Simulation summary

AM05 predicts that Hg (space group P6/mmm) has a density of states within about 0.2 eV of the Fermi energy of 0.181 states/eV per atom and a mean Fermi speed of 11.75 10⁵ m/s.
r2SCAN gives L12 HfIr3 ((001) biaxial strain, ε = -1.2%) (remark: without LO-TO splitting) a highest optical phonon frequency at Γ of 182 cm-1.
PBEsol gives L12 YIn3 ((001) biaxial strain, ε = -3%) a ρλ product along [001] of 13.60 10⁻¹⁶ Ω m², an E(ε) − E(0) of 18.79 meV/atom and a ⟨σ∥⟩ (tension positive) of -4.098 GPa.
optB88-vdW gives AuIn2 (space group Fm-3m) an average volume per atom of 25 A^3/atom. In experiments on it, the volume is 22.91 Å³/atom (diffraction).
PET-OMat-S (machine-learned potential) predicts that GaAlN2 (space group P4/mmm) (at p = 5 GPa) has an average volume per atom of 9 A^3/atom.
r2SCAN gives Pt2Si (space group I4/mmm) (+2.25% uniaxial strain along [100]) an average volume per atom of 16 A^3/atom. Measurements on unstrained Pt2Si (I4/mmm) find a volume of 15.49 Å³/atom (diffraction).
PBEsol gives fcc Ir (space group Fm-3m) an intrinsic resistivity at 300 K of 4 μΩ·cm. In the lab, it shows a resistivity of 5.1 μΩ cm (295 K, residual resistivity subtracted).
LDA predicts that ZrPtGe (space group F-43m) (remark: without LO-TO splitting) has a highest optical phonon frequency at Γ of 218 cm-1.
PET-OMAD-S (machine-learned potential) predicts that BeHgS2 (space group P-4m2) (remark: doubtful: the cell and its end members may not have kept one structure) has an enthalpy of mixing ΔH_mix from the F-43m end members HgS and BeS of 71.94 meV/atom.
PBEsol gives InAlN2 (space group P3m1) ((0001) biaxial strain, ε = -1.6%) an out-of-plane strain ε⊥ for the (0001) orientation of 0.911 %.
PBEsol predicts that AlBP2 (space group P-4m2) (uniaxially strained by -1% along [100]) has a bulk modulus K of 118 GPa.
PBEsol predicts that sphalerite-type CdTe ((001) biaxial strain, ε = -2.4%) has an average volume per atom of 34 A^3/atom. In experiments on unstrained CdTe (F-43m), the volume is 34.01 Å³/atom (diffraction).
GW (G₀W₀@PBE) gives rock-salt SrTe a calculated direct band gap of 3.572 eV. In the lab, SrTe (Fm-3m) shows a smallest direct gap of 3.6 eV (optical spectroscopy).
r2SCAN gives fcc La (remark: doubtful) a density of states within about 0.2 eV of the Fermi energy of 1.907 states/eV per atom and a mean Fermi speed of 3.937 10⁵ m/s.
optB88-vdW predicts that calcite-type CdCO3 (uniaxially strained by -0.75% along [0001]) has a calculated direct band gap of 3.694 eV.
HSE06+D3(BJ) gives antifluorite Na2Se (uniaxially strained by -1.5% along [001]) a calculated direct band gap of 3.031 eV.
PBEsol predicts that IrCuGa2 (space group P4/mmm) has a (ρλ)_ab of 19.05 10⁻¹⁶ Ω m² and a ρλ product along [001] of 8.867 10⁻¹⁶ Ω m².
PBEsol predicts that Al2Ti (space group Immm) (remark: without LO-TO splitting) has a highest optical phonon frequency at Γ of 318 cm-1.
PBE gives Al2SbP (space group R-3m) an E_form of -0.1 eV/atom.
SevenNet-l3i5 (machine-learned potential) predicts that RbYS2 (space group R-3m) has an average volume per atom of 28 A^3/atom. Measurements on it find a volume of 26.95 Å³/atom (302 K, diffraction).
PET-OMat-S (machine-learned potential) predicts that TaTi2C3 (space group P-3m1) has an average volume per atom of 11 A^3/atom.
GFN1-xTB (tight binding) gives cubic TiC ((001) biaxial strain, ε = +2.4%) an E(ε) − E(0) of 16.55 meV/atom and a ⟨σ∥⟩ (tension positive) of 10.55 GPa.
PBEsol predicts that BeSnS2 (space group P-4m2) has a calculated density of 3.809 g/cm3, an average nearest-neighbor distance ⟨dNN⟩ of 2.283 Å, a cell length a of 3.619 Å, a lattice parameter c of 6.384 Å and a mean Sn-site bond distance (CN = 4) of 2.755 Å.
PBEsol gives W (space group Im-3m) ((001) plane strained biaxially by -3%, remaining dimensions unchanged) a 300 K lattice-scattering resistivity in the basal plane of 4.131 μΩ·cm, a phonon resistivity ρph parallel to c at T = 300 K of 4.332 μΩ·cm, a λ of 0.298 and an electron mean free path λ (300 K) of 18.50 nm. Experimentally, unstrained W (Im-3m) has a resistivity of 5.51 μΩ cm (wire-table value) and an electron–phonon coupling constant of 0.28 (by McMillan's formula). Experimentally, unstrained W (bcc, Im-3m) has a resistivity of 5.65 μΩ cm (293 K).